r2SCAN+D3(BJ) gives Zr2TiS4Se2 [P3m1] (remark: doubtful: the gap is so narrow that the bands may be inverted) a hole effective mass (harmonic mean over directions) of 0.324 m₀. PET-OMat-S (machine-learned potential) predicts that Na3PuO4 [Fmmm] (under biaxial strain of +3.6% in the (001) plane) has a cell volume per atom of 14.3 Å^3/atom. Measurements on unstrained Na3PuO4 (Fmmm) find a volume of 13.32 Å³/atom (298 K, diffraction). HSE06 hybrid DFT predicts that CoGe2 [C2/m] (under biaxial strain of +1% in the (001) plane) has a calculated electronic band gap of 0.00 eV. In the lab, unstrained CoGe2 (phase not stated) shows a band gap of 0 eV (metallic, no gap). optB88-vdW predicts that Li3PdGa2Al3 [P-62m] has a calculated electronic band gap of 0.00 eV.